First-principles data

We ran DFT (PBEsol) on Sb_Sn (next to 3 Si and 1 Sn) in ordered Si0.5Sn0.5 in P3m1, #156 (1 of 12 replaced) and found that its lattice constant a is 4.229 Å, its lattice constant c is 10.41 Å, its mean distance from the doped site to its 4 nearest neighbours is 2.691 Å and its change in volume per atom is 0.425 %.

We ran DFT (r2SCAN) on cooperite (platinum monosulfide) and found that its lattice constant a is 3.496 Å and its lattice constant c is 6.111 Å. Experiment gives it a = 3.47, c = 6.11 Å (X-ray powder diffraction).

When Cd3Mg3SeTe5 in P3m1, #156 is calculated with DFT (PBE), the lattice constant a is 4.587 Å and the lattice constant c is 22.46 Å.

We ran DFT (PBE) on diamond cubic tin and found that its lattice constant a is 6.636 Å, its density is 5.397 g/cm³, its mean distance to the nearest neighbour is 2.873 Å and its shortest distance between two atoms other than H is 2.873 Å. When Sn (Fd-3m) is measured, a = 6.491 Å (α, diamond, 298 K) and the density is 5.75 g/cm³ (grey, diamond, 298 K).

We ran DFT (PBE) on ordered Hf0.25Zr0.75O2 in Pmm2, #25 and found that its lattice constant a is 3.615 Å, its lattice constant b is 7.227 Å and its lattice constant c is 5.268 Å.

We ran DFT (PBEsol) on manganese metagermanate ilmenite and found that its lattice constant a is 5.010 Å and its lattice constant c is 14.31 Å. When MnGeO3 (R-3) is measured, a = 5.015, c = 14.331 Å (ilmenite).

We ran DFT (PBE) on TiNiSn (titanium nickel tin) in I-4m2, #119 (ε_biaxial = +0.75%, strain plane (001)) and found that its lattice constant a is 4.238 Å and its lattice constant c is 5.920 Å.

When Ta4N4SeS3 in I4mm, #107 is calculated with DFT (PBEsol), the lattice constant a is 5.024 Å and the lattice constant c is 12.21 Å.

We ran DFT (r2SCAN) on SnGeSi2O8 in Pm, #6 and found that its lattice constant a is 4.355 Å, its lattice constant b is 2.863 Å, its lattice constant c is 8.863 Å and its β of the conventional cell is 90.11 °.

We ran DFT (PBE) on zinc blende indium bismuthide and found that its lattice constant a is 6.858 Å, its density is 6.669 g/cm³, its mean distance to the nearest neighbour is 2.970 Å and its shortest distance between two atoms is 2.970 Å.

When CuAu-type BiLi is calculated with DFT (r2SCAN) (remark: doubtful: the k-mesh, or the interpolation on it, may be too coarse), the lattice constant a is 3.355 Å and the lattice constant c is 4.192 Å. Experimentally, it has a = 3.364, c = 4.246 Å (room-temperature powder X-ray diffraction).

We ran DFT (r2SCAN) on Te_P (site 1 of 2) in ordered InP0.6Sb0.4 in Cm, #8 (1 of 9 replaced) and found that its lattice constant a is 7.562 Å, its lattice constant b is 22.13 Å, its lattice constant c is 4.411 Å, its mean distance from the doped site to its 4 nearest neighbours is 2.919 Å and its change in volume per atom is 3.440 %.

When SnTiPb2O6 in P4mm, #99 is calculated with DFT (PBE), the lattice constant a is 3.876 Å and the lattice constant c is 9.797 Å.

When GdH3O3 in P63/m is calculated with DFT (PBE), the lattice constant a is 6.415 Å and the lattice constant c is 3.622 Å. Experimentally, it has a = 6.329, c = 3.631 Å (hexagonal).

When Ge_Al (site 2 of 4) in Al2GaInN4 in Cm, #8 (1 of 8 replaced) is calculated with DFT (r2SCAN), the lattice constant a is 11.97 Å, the lattice constant b is 3.227 Å, the lattice constant c is 11.29 Å, the mean distance from the doped site to its 4 nearest neighbours is 1.911 Å and the change in volume per atom is 1.450 %.

When NbScY2O7 in Cm, #8 is calculated with DFT (PBE), the lattice constant a is 6.829 Å, the lattice constant b is 9.579 Å, the lattice constant c is 5.498 Å, the density is 4.018 g/cm³, the mean distance to the nearest neighbour is 1.979 Å and the β of the conventional cell is 100.6 °.